[r²SCAN+rVV10] rock-salt PbSe [Fm-3m], no spin: atomic volume = 29 Å3/atom [measured: PbSe (Fm-3m): volume 28.71 Å³/atom (diffraction)]
[r²SCAN+rVV10] Y₂Mg₃In₃ [#47]: bulk modulus B_0 = 57 GPa
[r2SCAN] DyCr₄Al₈ [#139]: modulus of elasticity in shear = 87 GPa, elastic modulus (E) = 201 GPa
[DD-RSH-CAM with r²SCAN's spin-orbit coupling] NaAg₄F₅ [#139]: computed energy gap = 3.6 eV
[r2SCAN] Ba₂BiNbO₆ [#148], (0001) surface plane: γ_surf = 0.6 J/m2
[r2SCAN] Y2Pt3Cu [P63/mmc], (0001) surface: γ_surf = 1.6 J/m2
[r2SCAN] NbRuB₃ [#63] (remark: the magnetic order is undecided): largest atom-resolved magnetic moment = 0.22 Bohr magnetons, net magnetization = 0.00 T, absolute DOS spin polarization at E_F = 0.00 %, energetic preference for ferromagnetism over the lowest-lying alternative ordering = -1 meV per magnetic atom
[r2SCAN] Rb3BAs2 [C2/c]: atomic volume = 35 Å3/atom [measured: volume 34.62 Å³/atom (diffraction)]